First-principles data

With r²SCAN, we obtain for a Ta substitutional on Ti (Ta_Ti) in Ir5TiMg2B2 (space group P4/mbm, no. 127) (1/4 substitution) a lattice constant a of 9.488 Å, a lattice constant c of 2.950 Å, a mean distance from the doped site to its 8 nearest neighbours of 2.636 Å and a change in volume per atom of 0.759 %.

With r²SCAN+SOC, we obtain for the (110) surface of Ta2NbRu (space group Fm-3m) (6.8 Å film) a surface energy of 2.77 J/m².

Calculations on a neutral missing Ca atom (v_Ca) in Pd2Sc2Ca (space group P4/mbm, no. 127) (supercell of 30 atoms) with r²SCAN+SOC yield a density of states within about 0.4 eV of the Fermi level of 0.770 states/eV per atom.

Calculations on Au8Pd8PtRuBa6 (space group P2, no. 3) with PBEsol yield a volume of 20.7 Å³ per atom.

With MACE-MPA-0 (machine-learned potential), we obtain for Pd2PTe3 (space group P-3m1, no. 164) a formation energy of -0.21 eV per atom.

Calculations on Sn4PtIrSr2 (space group Amm2, no. 38) with r²SCAN yield a lattice constant a of 7.700 Å, a lattice constant b of 4.368 Å, a lattice constant c of 11.79 Å, a density of 8.684 g/cm³, a mean distance to the nearest neighbour of 2.876 Å and a mean distance from Sr to its 13 nearest neighbours of 3.519 Å.

With rev-vdW-DF2, we obtain for a Ge substitutional on Mg (Ge_Mg) in pyrite-type MgO2 (1/16 substitution) a calculated widest gap near the Fermi level of 2.227 eV and a calculated gap between filled and empty levels of 2.227 eV. In the lab, MgO2 (Pa-3) shows an optical gap of 4.41 eV (nanostructure, UV-Vis absorption).

Calculations on Zn substituting for Sn in NiAs-type PtSn (space group P63/mmc) (1 in 24) with PBEsol yield a substitution energy of 0.66 eV.

Calculations on a (110)-oriented film of NiSc (thickness ≈ 9 Å, Cu substituted for the outermost Ni) with vdW-DF-C09 yield a work function of 3.02 eV.

With AM05, we obtain for the CoW2(101) surface (space group I4/mcm, no. 140) (9.2 Å thick film) a density of states within about 0.2 eV of the Fermi level of 1.035 states/eV per atom.

Calculations on Pt10TiZr (space group C2/m, no. 12) with EAM (force field) yield a volume of 15.9 Å³ per atom.

With PBEsol+DMFT, we obtain for the Pt3MnSb8(0001) surface (space group R-3, no. 148) (7.4 Å thick film) (remark: not the ground state) a largest lasting moment of a d shell in the paramagnet of 2.477 μB and a largest instantaneous moment of a d shell of 2.892 μB.

Calculations on neutral Pt on the Cu site (Pt_Cu) in CuPtMg4 (space group I422, no. 97) (supercell of 48 atoms) with vdW-DF3-opt2 yield a density of states within about 0.4 eV of the Fermi level of 0.386 states/eV per atom.

Calculations on MnV2Co6Ge3 (space group Immm) with r²SCAN yield a Poisson's ratio (Hill average) of 0.294, a longitudinal speed of sound in a polycrystal of 6.318 km/s, a transverse speed of sound in a polycrystal of 3.411 km/s and an elastic Debye temperature of 499.2 K.

With HSE06, we obtain for Sn7ZnIr4 (space group Amm2, no. 38) (middle dopant pair) a density of states within about 0.4 eV of the Fermi level of 0.434 states/eV per atom.

With HSE06, we obtain for the (110) surface of LaYGa2 (space group P4/mmm) (15.3 Å film) a calculated band gap of 0.00 eV.

Calculations on a neutral Ge-on-Fe antisite in YFeGe2 (space group R-3m) (32-atom cell) with r²SCAN+rVV10 (remark: not the ground state) yield a density of states within about 0.4 eV of the Fermi level of 0.497 states/eV per atom, a spin polarisation near the Fermi level of -38.42 %, a net spin moment of the cell of 11.4 μB and a largest spin moment on one atom of 2.326 μB.

With PBEsol, we obtain for Ba2Ca2P2O (space group I4/mmm) a volume of 24.9 Å³ per atom.

Calculations on an ultrathin sheet of GaInSTe (space group R3m, no. 160) (2-layer slab) with LDA yield a mean electron effective mass of 0.15 electron masses.

Calculations on the RuV2Ti(110) surface (space group F-43m, no. 216) (8.5 Å thick film) with HSE06 yield a work function of 4.57 eV.

With r²SCAN+D3(BJ), we obtain for an ultrathin sheet of ZnPbTe2 (space group R3m, no. 160) (3-layer slab) (remark: doubtful) an ionization potential of 5.47 eV.

Calculations on Ir3Nb (space group P63/mmc, no. 194) with r²SCAN yield a density of states within about 0.4 eV of the Fermi level of 0.385 states/eV per atom, a shear modulus (Hill average) of 200.7 GPa, a Young's modulus (Hill average) of 502.7 GPa, an elastic constant C11 of 622.8 GPa, an elastic constant C12 of 200.3 GPa and an elastic constant C13 of 180.0 GPa.

With PBEsol, we obtain for Cu2CaGeS4 (space group I-42m, no. 121) an elastic Debye temperature of 249.8 K.

Calculations on an ultrathin sheet of Sn2Ti2ZrSe10 (space group C2/m, no. 12) (2-layer slab) with r²SCAN yield an electron affinity of 5.48 eV.

Calculations on In3S4 (space group Fd-3m, no. 227) with HSE06 yield a formation energy of -0.57 eV per atom.

With r²SCAN, we obtain for the (110) surface of Cs4CrTe4 (space group I-42m) (15.9 Å film) a mean distance to the nearest neighbour of 3.115 Å, a distance between the film's outermost nuclei of 15.39 Å and a shortest distance between two atoms of 2.519 Å.

Calculations on CdSrBaAs2 (space group Cmc21, no. 36) with PBEsol yield a calculated smallest direct gap of 0.583 eV.

With r²SCAN+SOC, we obtain for a Ge substitutional on Ga (Ge_Ga) in Ga2Ti6P (space group P-62m, no. 189) (1/6 substitution) a substitution energy of -0.85 eV.

With r²SCAN, we obtain for the (110) surface of Mg5LaAg4 (space group P4/mmm) (9.3 Å film) a density of states within about 0.2 eV of the Fermi level of 0.485 states/eV per atom.

Calculations on a Si substitutional on Ga (Si_Ga) in GaCrF4 (space group C2/c, no. 15) (1/6 substitution) with PBEsol+DMFT yield a largest lasting moment of a d shell in the paramagnet of 3.928 μB and a largest instantaneous moment of a d shell of 3.960 μB.

Calculations on Cs2Li2TiSe4 (space group C222) with HSE06 yield a calculated band gap of 2.98 eV.

Calculations on a neutral missing La atom (v_La) (site 1 of 2) in AlZnLa (space group Imm2, no. 44) (24 atoms per supercell, pure elements as reference) with r²SCAN yield a formation energy of 2.65 eV.